DFT results

Ca₆Mg₂₀In₃ [R3̄m]
functional: r²SCAN
atomic volume: 26 A^3/atom

LiBaAl3N4 [I41/a]
functional: HSE06
calculated band-gap energy: 3.7 eV

(211)-oriented Lu₃AlN surface [Pm3̄m]
functional: r²SCAN
workfunction: 3.0 eV

(121)-oriented PtTi₄O₁₀ surface [I4₁/a], on: cation
functional: r2SCAN+U
E_ads(H₂O) on a metal or metalloid ion: -1.46 eV
E_ads(NH₃) on a metal or metalloid ion: -2.30 eV
H₂O adsorption energy minus NH₃ adsorption energy on a metal/metalloid cation: 0.85 eV

L12 Cu₃Au [Pm3̄m]
functional: r²SCAN
compression modulus: 161 GPa
expt.: bulk modulus = 152 GPa

SrY₂Co₂Si₃O₁₂ [I4₁/acd]
functional: r2SCAN+U
calculated band-gap energy: 3.4 eV

Zr2WC3 [P63/mmc]
functional: r²SCAN
compression modulus: 282 GPa

Hf₂Pt₂SnGe [R3m]
functional: HSE06
calculated band-gap energy: 1.3 eV

(0001)-oriented TbNb₄S₈ surface [P6₃/mmc]
functional: r²SCAN
workfunction: 2.8 eV

(100)-oriented MgInF₃ surface [Pm3̄m]
functional: band alignment in G0W0 (on r2SCAN's bands)
remark: about 0.3 eV less on a face of like energy
IP (G0W0, most stable surface): 6.95 eV
one-shot GW electron affinity at the most stable facet: 1.78 eV

marcasite-type OsAs₂
functional: r²SCAN
ρ: 11.02 g/cc
E_hull (compound itself excluded from the hull): -186 meV per atom
cohesive energy of the solid: 4.87 eV atom⁻¹
expt.: density = 11.191 g/cm³ (loellingite)

(001)-oriented ZrSiAs surface [P4/nmm]
functional: r²SCAN
workfunction: 5.1 eV